Relaxed structures from a DFT study of Pd on Ta's site in Ta3N5 (Cmcm)

They can include metastable forms and reference structures, such as a clean host or a free molecule. Learned potentials proposed many of the starting structures, and made any amorphous part.

A periodic cell (N50PdTa29, charge -3), relaxed in r2SCAN with forces of up to 0.12 eV/Å left:
80
Lattice="0 -10.2616 0 0 0 10.2984 -9.6807 -5.1308 0" pbc="T T T"
Ta -3.851 -11.611 0.601
Ta -9.677 -6.507 0.588
Ta -5.819 -6.481 0.606
N -5.76 -12.238 0.684
Ta -7.754 -11.67 0.683
N -3.92 -7.113 0.675
Ta -1.914 -6.545 0.683
N -7.744 -7.113 0.751
N 0.001 -7.098 0.753
N -1.932 -1.973 0.756
N -9.671 -14.962 1.183
N -7.744 -9.776 1.223
N -3.871 -9.765 1.222
N -5.816 -4.632 1.221
N -1.942 -4.645 1.221
N -7.512 -12.43 2.57
Pd -0.007 -8.473 2.582
Ta -7.766 -8.244 2.57
Ta -3.926 -8.194 2.571
N -5.83 -7.507 2.573
N -2.187 -7.286 2.57
Ta -5.768 -3.06 2.57
Ta -1.932 -3.116 2.57
N 0 -2.485 2.573
N -3.85 -2.389 2.571
N -7.726 -9.778 3.922
N -3.864 -9.765 3.922
N -5.814 -4.632 3.924
N -1.948 -4.646 3.925
N -9.67 -14.97 3.967
N -7.745 -7.114 4.393
N -0.001 -7.108 4.376
N -1.933 -1.977 4.389
N -5.76 -12.239 4.457
Ta -7.753 -11.672 4.462
Ta -3.851 -11.609 4.545
N -3.921 -7.116 4.467
Ta -5.824 -6.479 4.542
Ta -1.919 -6.542 4.463
Ta -9.68 -6.511 4.569
Ta -9.68 -14.025 5.716
Ta -7.746 -8.928 5.759
Ta -3.877 -8.873 5.765
Ta -1.935 -3.801 5.762
Ta -5.805 -3.744 5.764
N -7.74 -13.421 5.896
N -9.678 -8.324 5.921
N -5.822 -8.312 5.936
N -1.934 -8.29 5.899
N -3.854 -3.18 5.931
N -7.749 -10.753 6.375
N -3.855 -10.741 6.379
N -5.824 -5.609 6.38
N -1.942 -5.623 6.379
N 0 -0.49 6.396
N -5.804 -12.956 7.721
N -9.676 -12.939 7.721
Ta -7.746 -12.272 7.721
Ta -3.841 -12.287 7.724
N -7.747 -7.822 7.724
N -3.87 -7.829 7.722
Ta -9.669 -7.157 7.726
Ta -5.815 -7.157 7.725
Ta -1.908 -7.144 7.723
N -1.927 -2.689 7.722
N -7.726 -10.753 9.061
N -3.849 -10.739 9.062
N -9.678 -5.619 9.057
N -5.82 -5.608 9.063
N -1.947 -5.621 9.061
N -7.74 -13.419 9.546
N -5.824 -8.311 9.512
N -1.936 -8.288 9.546
N -3.855 -3.18 9.515
N 0.001 -3.195 9.526
Ta -7.751 -8.928 9.68
Ta -3.88 -8.87 9.677
Ta -0.001 -8.889 9.727
Ta -1.937 -3.8 9.681
Ta -5.808 -3.741 9.677

A periodic cell (N50PdTa29, charge -1), relaxed in r2SCAN with forces of up to 0.13 eV/Å left:
80
Lattice="0 -10.2616 0 0 0 10.2984 -9.6807 -5.1308 0" pbc="T T T"
Ta -3.862 -11.627 0.613
Ta -5.812 -6.494 0.616
Ta 0 -1.33 0.633
Ta -7.737 -11.643 0.661
N -3.893 -7.101 0.747
Ta -1.939 -6.517 0.667
N -5.793 -12.23 0.752
N -7.747 -7.095 0.758
N 0 -7.053 0.832
N -1.934 -1.954 0.762
N -9.679 -14.879 1.189
N -7.727 -9.769 1.23
N -3.891 -9.777 1.22
N -5.798 -4.644 1.219
N -1.962 -4.636 1.228
N -7.677 -12.681 2.573
Ta -3.906 -8.267 2.575
Pd -0.004 -8.266 2.573
Ta -7.755 -8.231 2.572
N -5.821 -7.537 2.574
N -2.017 -7.533 2.572
Ta -5.798 -3.133 2.574
Ta -1.95 -3.101 2.574
N -3.863 -2.408 2.573
N -0.003 -2.421 2.575
N -7.697 -9.767 3.92
N -3.89 -9.777 3.931
N -5.795 -4.645 3.932
N -1.977 -4.634 3.922
N -9.676 -14.876 3.961
N -0.001 -7.044 4.306
N -5.794 -12.231 4.394
N -7.749 -7.094 4.389
N -3.894 -7.102 4.4
N -1.936 -1.953 4.384
Ta -7.74 -11.64 4.494
Ta -3.867 -11.626 4.538
Ta -5.814 -6.494 4.535
Ta -1.94 -6.512 4.488
Ta -0.003 -1.33 4.517
Ta -7.751 -8.89 5.754
Ta -3.87 -8.875 5.772
Ta -0.001 -8.893 5.76
Ta -1.932 -3.764 5.757
Ta -5.813 -3.747 5.773
N -7.744 -13.4 5.902
N -5.811 -8.292 5.922
N -1.932 -8.265 5.899
N -3.867 -3.158 5.919
N 0 -3.142 5.904
N -7.789 -10.738 6.362
N -3.857 -10.733 6.378
N -5.824 -5.603 6.377
N -1.903 -5.607 6.363
N -0.006 -0.466 6.383
N -9.678 -12.932 7.724
N -5.808 -12.944 7.724
Ta -7.746 -12.256 7.725
Ta -3.85 -12.271 7.725
N -7.747 -7.82 7.724
N -3.867 -7.814 7.724
Ta -9.672 -7.143 7.726
Ta -5.809 -7.144 7.727
Ta -1.913 -7.126 7.727
N -1.931 -2.688 7.724
N -7.763 -10.739 9.083
N -3.853 -10.733 9.067
N -5.822 -5.603 9.068
N -1.915 -5.607 9.081
N 0 -0.467 9.067
N -7.745 -13.402 9.546
N -5.812 -8.292 9.53
N -1.934 -8.266 9.549
N -3.868 -3.159 9.533
N -0.001 -3.149 9.543
Ta -7.756 -8.891 9.69
Ta -3.874 -8.877 9.675
Ta -0.003 -8.888 9.688
Ta -1.934 -3.766 9.689
Ta -5.816 -3.747 9.673

A periodic cell (N50PdTa29, charge +1, atomic moments summing to 1.4 μB), relaxed in r2SCAN with forces of up to 1.00 eV/Å left:
80
Lattice="0 -10.2616 0 0 0 10.2984 -9.6807 -5.1308 0" pbc="T T T"
N -0.003 -7.217 0.545
Ta -7.714 -11.668 0.647
Ta -3.859 -11.639 0.629
Ta -9.673 -6.638 0.587
Ta -5.81 -6.506 0.622
N -5.785 -12.256 0.712
N -3.895 -7.133 0.708
Ta -1.959 -6.533 0.654
N -7.733 -7.124 0.786
N -1.941 -1.989 0.783
N -7.747 -9.809 1.212
N -3.888 -9.782 1.231
N -1.938 -4.672 1.21
N -5.8 -4.65 1.229
N -0.003 -10.129 1.936
N -7.653 -12.526 2.572
Ta -7.747 -8.29 2.575
Ta -3.893 -8.242 2.574
N -5.79 -7.566 2.574
N -2.037 -7.367 2.574
Pd -0.007 -7.378 2.573
Ta -1.945 -3.154 2.574
Ta -5.806 -3.105 2.574
N -0.002 -2.627 2.566
N -3.89 -2.426 2.573
N -0.002 -10.175 3.172
N -7.74 -9.808 3.934
N -3.879 -9.781 3.918
N -1.936 -4.671 3.937
N -5.804 -4.649 3.922
N -5.785 -12.256 4.433
N -7.737 -7.124 4.359
N -3.897 -7.131 4.437
N -1.94 -1.987 4.36
Ta -7.715 -11.666 4.506
Ta -3.858 -11.637 4.523
Ta -9.677 -6.598 4.549
Ta -5.815 -6.504 4.526
Ta -1.961 -6.531 4.498
N -0.002 -7.22 4.599
Ta -7.746 -8.915 5.759
Ta -3.91 -8.897 5.757
Ta -5.773 -3.768 5.76
Ta -1.942 -3.782 5.761
N -5.843 -8.304 5.931
N -9.677 -8.235 5.884
N -3.836 -3.172 5.925
N -7.699 -13.458 5.967
Ta -0.003 -8.708 5.989
N -1.978 -8.324 5.968
N -9.679 -5.536 6.231
N -7.704 -10.743 6.377
N -3.859 -10.749 6.364
N -5.809 -5.619 6.367
N -1.988 -5.609 6.379
N -5.731 -12.916 7.724
Ta -7.575 -12.226 7.726
Ta -3.796 -12.248 7.724
N -7.805 -7.79 7.724
N -3.94 -7.8 7.724
N 0 -7.734 7.725
Ta -5.858 -7.127 7.722
Ta -2.087 -7.092 7.725
Ta -9.667 -7.027 7.718
N -1.868 -2.655 7.724
N -3.849 -10.751 9.081
N -7.685 -10.743 9.064
N -5.812 -5.621 9.079
N -1.998 -5.61 9.064
N -9.678 -5.539 9.225
N -7.701 -13.458 9.481
Ta -0.006 -8.711 9.46
N -5.841 -8.305 9.517
N -1.978 -8.325 9.481
N -3.841 -3.174 9.522
N -9.678 -8.243 9.56
Ta -7.74 -8.919 9.685
Ta -3.911 -8.899 9.687
Ta -5.778 -3.772 9.686
Ta -1.952 -3.785 9.683

A periodic cell (N50PdTa29, charge +3), relaxed in r2SCAN with forces of up to 0.21 eV/Å left:
80
Lattice="0 -10.2616 0 0 0 10.2984 -9.6807 -5.1308 0" pbc="T T T"
Ta -9.674 -6.834 0.514
Ta -7.713 -11.677 0.645
Ta -3.873 -11.632 0.63
N -0.004 -7.258 0.565
Ta -5.796 -6.5 0.624
N -5.793 -12.256 0.714
N -3.887 -7.135 0.713
Ta -1.961 -6.542 0.651
N -7.724 -7.09 0.798
N -1.952 -1.962 0.793
N -7.749 -9.805 1.205
N -3.88 -9.781 1.235
N -1.931 -4.669 1.205
N -5.806 -4.649 1.231
N -0.011 -10.168 2.003
N -7.657 -12.518 2.579
Ta -7.714 -8.286 2.571
Ta -3.892 -8.246 2.578
N -5.787 -7.58 2.572
N -2.032 -7.357 2.58
Pd -0.005 -7.405 2.608
Ta -1.979 -3.152 2.571
Ta -5.808 -3.111 2.578
N -0.002 -2.55 2.569
N -3.895 -2.448 2.571
N -0.015 -9.69 3.026
N -7.725 -9.794 3.943
N -3.878 -9.776 3.916
N -1.946 -4.658 3.947
N -5.805 -4.644 3.921
N -7.728 -7.076 4.334
N -1.949 -1.945 4.338
N -5.786 -12.254 4.434
N -3.895 -7.133 4.436
Ta -7.706 -11.663 4.511
Ta -3.869 -11.625 4.524
Ta -5.802 -6.493 4.527
Ta -1.969 -6.527 4.501
N -0.003 -7.198 4.625
Ta -9.676 -6.819 4.628
Ta -7.688 -8.942 5.779
Ta -3.902 -8.898 5.757
Ta -5.779 -3.768 5.76
Ta -1.995 -3.809 5.784
N -9.676 -8.279 5.862
N -5.834 -8.297 5.927
N -3.844 -3.169 5.922
N -7.703 -13.455 5.962
Ta -0.004 -8.709 6.006
N -1.974 -8.323 5.962
N -9.678 -5.555 6.186
N -7.672 -10.747 6.39
N -3.858 -10.749 6.363
N -5.807 -5.618 6.366
N -2.025 -5.615 6.391
N -5.717 -12.926 7.723
Ta -7.553 -12.249 7.726
Ta -3.79 -12.231 7.728
N -7.823 -7.776 7.718
N -3.952 -7.812 7.724
N -0.001 -7.734 7.725
Ta -5.863 -7.11 7.726
Ta -2.111 -7.113 7.725
Ta -9.666 -6.962 7.728
N -1.847 -2.646 7.718
N -7.671 -10.758 9.062
N -3.855 -10.751 9.085
N -5.805 -5.621 9.082
N -2.017 -5.627 9.063
N -9.678 -5.564 9.243
Ta -0.005 -8.718 9.444
N -7.704 -13.463 9.483
N -5.838 -8.305 9.52
N -1.974 -8.331 9.483
N -3.844 -3.177 9.523
N -9.678 -8.305 9.552
Ta -7.7 -8.951 9.666
Ta -3.907 -8.9 9.691
Ta -5.779 -3.773 9.69
Ta -1.99 -3.819 9.667

A periodic cell (N50PdTa29, charge -2, atomic moments summing to 0.9 μB), relaxed in r2SCAN with forces of up to 0.13 eV/Å left:
80
Lattice="0 -10.2616 0 0 0 10.2984 -9.6807 -5.1308 0" pbc="T T T"
Ta -3.855 -11.621 0.607
Ta -9.677 -6.49 0.605
Ta -5.815 -6.49 0.611
N -5.775 -12.239 0.715
Ta -7.745 -11.664 0.673
N -3.906 -7.112 0.706
Ta -1.925 -6.538 0.677
N -9.68 -12.221 0.784
N -7.745 -7.109 0.754
N -1.932 -1.968 0.759
N -9.673 -14.928 1.183
N -7.733 -9.78 1.226
N -3.88 -9.774 1.221
N -5.805 -4.642 1.22
N -1.951 -4.648 1.224
Pd -9.678 -13.513 2.573
N -7.596 -12.556 2.572
Ta -7.761 -8.243 2.57
Ta -3.914 -8.229 2.573
N -5.824 -7.524 2.572
N -2.099 -7.411 2.571
Ta -5.781 -3.096 2.572
Ta -1.937 -3.114 2.57
N 0 -2.464 2.572
N -3.856 -2.402 2.571
N -7.712 -9.78 3.92
N -3.877 -9.774 3.925
N -5.803 -4.642 3.926
N -1.961 -4.647 3.922
N -9.673 -14.929 3.961
N -5.775 -12.24 4.428
N -7.747 -7.108 4.387
N -3.908 -7.113 4.437
N -0.001 -7.09 4.357
N -1.933 -1.969 4.384
Ta -7.746 -11.663 4.474
Ta -3.857 -11.62 4.541
Ta -5.819 -6.489 4.537
Ta -1.929 -6.533 4.471
Ta 0.001 -1.359 4.545
Ta 0.001 -8.889 5.736
Ta -7.749 -8.919 5.755
Ta -3.876 -8.877 5.768
Ta -1.933 -3.791 5.758
Ta -5.805 -3.749 5.768
N -7.739 -13.416 5.899
N -9.678 -8.304 5.912
N -5.818 -8.307 5.929
N -1.935 -8.283 5.9
N -3.858 -3.174 5.925
N -7.766 -10.752 6.369
N -3.855 -10.741 6.377
N -5.825 -5.61 6.378
N -1.924 -5.62 6.372
N -0.002 -0.482 6.384
N -5.804 -12.954 7.721
N -9.676 -12.946 7.721
Ta -7.743 -12.268 7.722
Ta -3.842 -12.282 7.724
N -7.747 -7.825 7.723
N -3.869 -7.826 7.723
Ta -9.669 -7.153 7.723
Ta -5.814 -7.154 7.725
Ta -1.912 -7.139 7.723
N -1.927 -2.692 7.722
N -7.745 -10.753 9.071
N -3.849 -10.74 9.065
N -9.678 -5.613 9.061
N -5.822 -5.609 9.066
N -1.928 -5.62 9.069
N -7.74 -13.416 9.544
N -9.68 -8.306 9.534
N -5.819 -8.308 9.519
N -1.936 -8.283 9.546
N -3.859 -3.175 9.522
Ta -7.753 -8.919 9.684
Ta -3.879 -8.876 9.675
Ta -0.001 -8.889 9.704
Ta -1.934 -3.791 9.685
Ta -5.808 -3.747 9.675

A periodic cell (N50PdTa29, atomic moments summing to 0.7 μB), relaxed in r2SCAN with forces of up to 0.52 eV/Å left:
80
Lattice="0 -10.2616 0 0 0 10.2984 -9.6807 -5.1308 0" pbc="T T T"
N -0.002 -7.177 0.534
Ta -9.665 -6.655 0.549
Ta -3.855 -11.639 0.633
Ta -5.806 -6.499 0.625
N -5.781 -12.256 0.715
Ta -7.716 -11.666 0.655
N -3.897 -7.13 0.712
Ta -1.953 -6.528 0.66
N -7.728 -7.123 0.785
N -1.944 -1.996 0.779
N -7.731 -9.806 1.215
N -3.888 -9.78 1.24
N -1.951 -4.669 1.217
N -5.8 -4.644 1.241
N -0.033 -10.119 1.82
N 0 -2.665 2.543
N -7.655 -12.519 2.576
Ta -7.76 -8.28 2.587
Ta -3.892 -8.234 2.58
N -5.788 -7.554 2.58
N -2.034 -7.365 2.576
Pd -0.006 -7.339 2.564
Ta -5.803 -3.096 2.582
Ta -1.929 -3.139 2.585
N -3.891 -2.414 2.583
N -0.026 -0.081 3.027
N -7.741 -9.803 3.937
N -3.883 -9.774 3.921
N -1.939 -4.666 3.939
N -5.802 -4.642 3.926
N -5.791 -12.249 4.442
N -7.747 -7.098 4.365
N -3.892 -7.122 4.444
N -1.932 -1.965 4.368
Ta -7.728 -11.667 4.515
Ta -3.853 -11.629 4.53
Ta -5.818 -6.497 4.53
Ta -1.949 -6.532 4.506
Ta -9.673 -6.449 4.508
N -0.002 -7.248 4.575
Ta -7.765 -8.908 5.758
Ta -3.91 -8.887 5.762
Ta -5.772 -3.754 5.766
Ta -1.921 -3.772 5.755
N -9.677 -8.256 5.906
N -5.843 -8.297 5.928
N -3.835 -3.164 5.924
N -7.704 -13.453 5.967
Ta -0.004 -8.758 5.983
N -1.974 -8.319 5.968
N -0.004 -0.415 6.331
N -7.722 -10.742 6.383
N -3.861 -10.742 6.373
N -5.805 -5.611 6.37
N -1.966 -5.608 6.381
N -5.742 -12.921 7.729
Ta -3.801 -12.25 7.726
Ta -7.596 -12.231 7.731
N -7.782 -7.798 7.731
N -3.929 -7.802 7.73
N 0 -7.764 7.746
Ta -9.666 -7.077 7.681
Ta -5.849 -7.126 7.721
Ta -2.067 -7.095 7.727
N -1.888 -2.663 7.732
N -7.665 -10.743 9.066
N -3.847 -10.749 9.086
N -5.811 -5.619 9.081
N -2.018 -5.613 9.067
N -9.674 -5.559 9.214
N -7.705 -13.457 9.499
Ta -0.007 -8.736 9.489
N -9.678 -8.296 9.541
N -5.83 -8.298 9.523
N -1.973 -8.325 9.498
N -3.85 -3.171 9.525
Ta -7.734 -8.921 9.686
Ta -3.907 -8.897 9.694
Ta -5.781 -3.768 9.693
Ta -1.954 -3.787 9.688

A periodic cell (N50PdTa29, charge +2, atomic moments summing to 0.7 μB), relaxed in r2SCAN with forces of up to 0.85 eV/Å left:
80
Lattice="0 -10.2616 0 0 0 10.2984 -9.6807 -5.1308 0" pbc="T T T"
N -0.002 -7.214 0.537
Ta -7.713 -11.668 0.647
Ta -3.869 -11.632 0.629
Ta -9.674 -6.757 0.554
Ta -5.798 -6.5 0.622
N -5.787 -12.258 0.711
N -3.892 -7.135 0.707
Ta -1.959 -6.533 0.653
N -7.729 -7.09 0.804
N -1.947 -1.961 0.799
N -7.735 -9.8 1.204
N -3.891 -9.78 1.231
N -1.948 -4.664 1.203
N -5.795 -4.648 1.229
N -9.674 -15.179 1.978
N -7.651 -12.517 2.572
Ta -7.729 -8.288 2.571
Ta -3.892 -8.242 2.573
N -5.785 -7.57 2.573
N -2.035 -7.358 2.573
Pd -0.005 -7.341 2.573
Ta -1.966 -3.155 2.571
Ta -5.807 -3.107 2.573
N -0.003 -2.601 2.568
N -3.895 -2.434 2.573
N -9.671 -15.223 3.162
N -7.729 -9.799 3.942
N -3.883 -9.78 3.916
N -1.945 -4.663 3.945
N -5.799 -4.648 3.921
N -7.733 -7.091 4.34
N -1.946 -1.959 4.345
N -5.788 -12.257 4.433
N -3.894 -7.133 4.436
Ta -7.715 -11.668 4.503
Ta -3.87 -11.631 4.521
Ta -5.803 -6.5 4.526
Ta -1.961 -6.533 4.495
N -0.002 -7.216 4.607
Ta -9.678 -6.747 4.597
Ta -7.719 -8.939 5.772
Ta -3.909 -8.899 5.756
Ta -5.775 -3.769 5.758
Ta -1.97 -3.804 5.775
N -9.677 -8.265 5.877
N -5.842 -8.299 5.928
N -3.839 -3.17 5.924
N -7.701 -13.456 5.96
Ta -0.005 -8.713 5.986
N -1.977 -8.325 5.961
N -9.679 -5.551 6.201
N -7.693 -10.749 6.386
N -3.867 -10.749 6.362
N -5.803 -5.619 6.365
N -2.004 -5.616 6.386
N -5.728 -12.921 7.723
Ta -7.571 -12.246 7.725
Ta -3.795 -12.238 7.724
N -7.817 -7.778 7.724
N -3.944 -7.805 7.723
N -0.001 -7.749 7.722
Ta -5.862 -7.116 7.722
Ta -2.092 -7.11 7.724
Ta -9.668 -6.981 7.726
N -1.858 -2.644 7.724
N -7.68 -10.748 9.057
N -3.857 -10.75 9.082
N -5.805 -5.62 9.078
N -2.005 -5.616 9.057
N -9.678 -5.55 9.248
N -7.702 -13.457 9.486
Ta -0.006 -8.712 9.457
N -5.842 -8.3 9.519
N -1.977 -8.326 9.486
N -3.842 -3.173 9.522
N -9.678 -8.267 9.57
Ta -7.717 -8.938 9.67
Ta -3.91 -8.899 9.687
Ta -5.778 -3.772 9.687
Ta -1.975 -3.804 9.669

A periodic cell (N50PdTa29, charge -4, atomic moments summing to 0.9 μB), relaxed in r2SCAN with forces of up to 0.14 eV/Å left:
80
Lattice="0 -10.2616 0 0 0 10.2984 -9.6807 -5.1308 0" pbc="T T T"
Ta -3.853 -11.613 0.601
Ta -9.677 -6.511 0.575
Ta -5.816 -6.483 0.605
N -5.756 -12.247 0.69
N -9.679 -12.142 0.659
Ta -7.771 -11.671 0.682
N -7.741 -7.112 0.745
N -3.922 -7.12 0.681
Ta -1.897 -6.543 0.681
N -1.934 -1.976 0.746
N -7.744 -9.772 1.226
N -3.872 -9.768 1.226
N 0 -9.839 1.156
N -5.815 -4.635 1.225
N -1.949 -4.641 1.224
Ta -5.774 -13.318 2.572
N -7.53 -12.435 2.572
Pd -0.017 -8.442 2.577
Ta -7.771 -8.236 2.574
Ta -3.918 -8.19 2.573
N -5.83 -7.51 2.571
N -2.164 -7.295 2.572
Ta -1.93 -3.111 2.568
N -0.001 -2.455 2.571
N -3.849 -2.389 2.57
N -7.729 -9.77 3.921
N -3.867 -9.768 3.919
N -5.813 -4.636 3.92
N -1.95 -4.64 3.923
N -9.669 -14.973 3.991
N -7.742 -7.112 4.398
N -1.936 -1.978 4.395
N -5.755 -12.247 4.451
N -9.679 -12.134 4.478
Ta -7.772 -11.67 4.465
Ta -3.854 -11.613 4.548
N -3.925 -7.122 4.461
Ta -5.819 -6.483 4.543
Ta -1.899 -6.54 4.463
Ta -9.68 -6.515 4.577
Ta 0.001 -8.934 5.711
Ta -7.741 -8.933 5.762
Ta -3.874 -8.873 5.761
Ta -1.941 -3.804 5.762
Ta -5.81 -3.743 5.759
N -7.74 -13.426 5.895
N -9.679 -8.35 5.916
N -5.817 -8.31 5.933
N -1.932 -8.297 5.897
N -3.859 -3.175 5.931
N -7.694 -10.749 6.386
N -3.859 -10.742 6.381
N -5.817 -5.61 6.379
N -1.993 -5.619 6.386
N -0.007 -0.5 6.425
N -5.803 -12.973 7.722
N -9.675 -12.894 7.722
Ta -7.748 -12.27 7.723
Ta -3.846 -12.292 7.724
N -7.739 -7.824 7.72
N -3.871 -7.845 7.722
Ta -9.666 -7.176 7.725
Ta -5.809 -7.161 7.724
Ta -1.903 -7.142 7.72
N -1.935 -2.696 7.723
N -9.67 -5.634 9.02
N -7.68 -10.749 9.06
N -3.856 -10.741 9.061
N -5.814 -5.611 9.062
N -1.985 -5.619 9.059
N -7.742 -13.427 9.548
N -9.679 -8.351 9.524
N -5.819 -8.31 9.512
N -1.934 -8.299 9.546
N -3.86 -3.178 9.515
Ta -7.744 -8.931 9.686
Ta -3.875 -8.871 9.679
Ta -0.002 -8.93 9.732
Ta -1.943 -3.804 9.678
Ta -5.813 -3.744 9.681

A periodic cell (N50PdTa29, charge -5), relaxed in r2SCAN with forces of up to 0.14 eV/Å left:
80
Lattice="0 -10.2616 0 0 0 10.2984 -9.6807 -5.1308 0" pbc="T T T"
N -0.026 -6.944 0.512
Ta -7.816 -11.692 0.638
Ta -3.875 -11.644 0.604
Ta -9.677 -6.498 0.591
Ta -5.815 -6.495 0.617
N -5.776 -12.288 0.687
N -3.919 -7.152 0.705
N -7.748 -7.075 0.747
Ta -1.896 -6.559 0.716
N -1.948 -1.969 0.77
N -9.63 -14.955 1.179
N -3.893 -9.798 1.233
N -7.782 -9.741 1.206
N -5.786 -4.651 1.224
N -1.948 -4.652 1.232
Pd -8.521 -13.84 2.607
Ta -5.84 -13.298 2.575
N -7.497 -12.067 2.568
Ta -7.776 -8.259 2.575
Ta -3.893 -8.219 2.576
N -5.827 -7.545 2.574
N -2.084 -7.388 2.576
Ta -1.942 -3.115 2.573
N -0.008 -2.456 2.575
N -3.882 -2.439 2.574
N -3.887 -9.8 3.919
N -7.781 -9.743 3.943
N -5.781 -4.654 3.929
N -1.952 -4.651 3.923
N -9.654 -14.973 3.963
N -3.922 -7.157 4.444
N -7.749 -7.077 4.401
Ta -1.904 -6.557 4.437
N -1.952 -1.975 4.382
N -5.779 -12.29 4.46
Ta -7.821 -11.696 4.503
Ta -5.82 -6.496 4.538
Ta -3.878 -11.646 4.551
N -0.033 -6.936 4.644
Ta -0.003 -1.381 4.568
Ta -0.006 -8.903 5.649
Ta -7.752 -8.941 5.764
Ta -3.883 -8.892 5.764
Ta -5.8 -3.767 5.769
Ta -1.945 -3.827 5.77
N -7.738 -13.455 5.944
N -5.826 -8.318 5.933
N -1.954 -8.322 5.903
N -3.857 -3.188 5.927
N -0.01 -3.208 5.923
N -3.877 -10.763 6.38
N -7.652 -10.741 6.404
N -5.798 -5.63 6.383
N -2.045 -5.627 6.395
N -0.068 -0.484 6.409
N -5.788 -12.99 7.725
Ta -7.749 -12.287 7.723
N -3.886 -7.886 7.725
N -7.757 -7.783 7.723
N -0.008 -7.735 7.727
Ta -5.818 -7.177 7.726
Ta -1.914 -7.153 7.725
N -1.942 -2.709 7.725
Ta -3.85 -2.041 7.728
Ta -0.007 -2.015 7.725
N -7.651 -10.736 9.038
N -0.064 -0.486 9.041
N -3.871 -10.762 9.069
N -5.799 -5.629 9.066
N -2.036 -5.626 9.058
N -7.738 -13.447 9.511
N -5.827 -8.316 9.52
N -1.956 -8.319 9.55
N -3.856 -3.19 9.525
N -0.011 -3.205 9.527
Ta -7.756 -8.936 9.687
Ta -3.888 -8.889 9.683
Ta -5.803 -3.765 9.679
Ta -1.944 -3.825 9.682
Ta -0.012 -8.899 9.781

A periodic cell (N50PdTa29, charge -3), relaxed in r2SCAN with forces of up to 0.11 eV/Å left:
80
Lattice="0 -10.2616 0 0 0 10.2984 -9.6807 -5.1308 0" pbc="T T T"
Ta -7.735 -11.631 0.614
Ta -3.859 -11.631 0.636
Ta -9.672 -6.48 0.578
Ta -5.811 -6.501 0.637
Ta -1.932 -6.501 0.619
N 0 -7.075 0.737
N -5.798 -12.228 0.771
N -7.752 -7.085 0.775
N -3.881 -7.098 0.768
N -1.926 -1.954 0.778
N -9.675 -14.889 1.131
N -7.745 -9.786 1.234
N -3.896 -9.779 1.242
N -1.938 -4.654 1.234
N -5.787 -4.649 1.24
N -0.001 -2.528 2.55
N -7.735 -12.691 2.578
Ta -7.774 -8.273 2.581
Ta -0.013 -8.261 2.56
Ta -3.888 -8.243 2.582
N -5.815 -7.568 2.572
N -1.949 -7.561 2.574
Ta -5.814 -3.111 2.586
Ta -1.93 -3.138 2.579
N -3.868 -2.433 2.574
N -0.024 -9.93 3.574
N -7.755 -9.81 3.937
N -3.862 -9.771 3.935
N -1.928 -4.681 3.935
N -5.816 -4.64 3.936
N -5.788 -12.22 4.38
N 0.001 -7.156 4.383
N -7.745 -7.096 4.37
N -3.892 -7.085 4.379
N -1.937 -1.976 4.375
Ta -3.848 -11.621 4.546
Ta -9.677 -6.464 4.519
Ta -5.828 -6.49 4.547
Ta -7.74 -11.692 4.589
Ta -1.94 -6.563 4.597
Pd -9.678 -14.148 5.452
Ta -1.925 -3.779 5.742
Ta -7.752 -8.912 5.752
Ta -3.867 -8.864 5.793
Ta -5.812 -3.732 5.797
N -9.676 -8.369 5.899
N -5.819 -8.271 5.91
N -3.855 -3.143 5.914
N -7.658 -13.338 5.972
N -2.02 -8.206 5.973
N -9.675 -5.683 6.325
N -7.702 -10.727 6.405
N -3.848 -10.739 6.386
N -5.824 -5.607 6.385
N -1.961 -5.596 6.404
Ta -7.749 -12.295 7.712
Ta -3.843 -12.275 7.727
N -7.746 -7.844 7.738
Ta -1.91 -7.164 7.715
Ta -9.675 -7.1 7.661
Ta -5.821 -7.145 7.728
N -1.927 -2.7 7.734
N -5.755 -12.976 7.769
N -3.923 -7.848 7.771
N -9.677 -12.728 7.929
N -9.671 -5.602 9.035
N -7.69 -10.733 9.09
N -3.874 -10.739 9.085
N -5.799 -5.61 9.084
N -1.99 -5.603 9.091
N -0.001 -3.155 9.546
N -7.71 -13.431 9.557
Ta -0.004 -8.854 9.609
N -5.83 -8.278 9.571
N -1.965 -8.306 9.552
N -3.848 -3.145 9.57
Ta -7.762 -8.889 9.672
Ta -3.898 -8.884 9.679
Ta -5.793 -3.756 9.68
Ta -1.927 -3.761 9.673
